Simulation summary

crystal & symmetry & case & theory & result & measured \\
\hline
NbP (niobium monophosphide) & I4$_{1}$md & (110) face, slab thickness = 7.1 Å & DFT-PBE & surface energy per unit area 2.19 J/m^2 & - \\
Pb$_{2}$SnSe$_{3}$(11$\bar{2}$0) & P$\bar{3}$m1 & slab thickness = 8.5 Å & DFT-HSE06 & ionization potential 4.77 eV & - \\
InGa$_{2}$P$_{2}$As(010) & Cm & slab thickness = 8.0 Å & DFT-PBEsol & electron affinity χ 4.08 eV & - \\
Fe$_{4}$Ni(100) & C2/m & slab thickness = 17.5 Å & DFT-PBE & WF 4.09 eV & - \\
MgZn$_{3}$O$_{4}$(11$\bar{2}$0) & P3m1 & slab thickness = 4.9 Å & HSE06@PBE & ionization potential 7.34 eV & - \\
AlBN$_{2}$(010) & Cm & slab thickness = 8.1 Å & DFT-PBEsol & ionization potential 4.81 eV & - \\
TiSn2S6 & P-3m1 & neutral Ti vacancy, 36-atom cell, from the pure elements & PBE+D3(BJ) & formation energy 6.19 eV & - \\
LiAgGa$_{2}$Te$_{4}$ & I$\bar{4}$ & K atom occupying an Ag lattice site, 1 in every 4 substituted & DFT-PBEsol & substitution energy E$_{sub}$ -0.46 eV & - \\
delta-AuSn & P6$_{3}$/mmc & - & DFT-PBE & D(E) averaged from about 0.2 eV below to about 0.2 eV above E$_{F}$ 0.317 states/eV per atom; average Fermi velocity 11.43 10⁵ m/s & - \\
SnGeSi(11$\bar{2}$0) & P3m1 & hydrogen-terminated film, 8.3 Å thick & DFT-r2SCAN & slab thickness between the outermost non-H nuclei 6.449 Å; minimum pair distance r$_{min}$ (H atoms omitted) 2.389 Å & - \\
Nb$_{2}$O$_{5}$ (diniobium pentoxide) & Pmmn & (010) face, slab thickness = 12.9 Å & r²SCAN+D3(BJ) & electron affinity χ 4.34 eV & Nb2O5 (phase not stated): electron affinity = 4.25 eV (from conduction band minimum versus vacuum) \\
Ga$_{2}$TeSe & P$\bar{6}$m2 & Ge atom occupying a Ga lattice site (next to 1 Ga and 3 Te), 1 in every 16 substituted & PBE+D3(BJ) & calculated highest occupied to lowest unoccupied eigenvalue gap 0.000 eV & - \\
CuFe & R-3m & (11-20) surface, 7.4 Å film & DFT-PBEsol & surface energy per unit area 2.28 J/m^2 & - \\
2H-tungsten(IV) sulfide & P6$_{3}$/mmc & 2D form, 4 monolayers & DFT (LDA) & ionization potential 5.33 eV & WS2 (R3m): ionisation energy = 5.74 eV (film, 1 layer) \\
CsMn$_{2}$P$_{2}$(101) & I4/mmm & slab thickness = 3.7 Å & DFT-PBE & surface energy per unit area 0.79 J/m^2 & - \\
trirutile zinc antimonate(100) & - & slab thickness = 9.4 Å & rev-vdW-DF2 & electron affinity χ 7.04 eV & - \\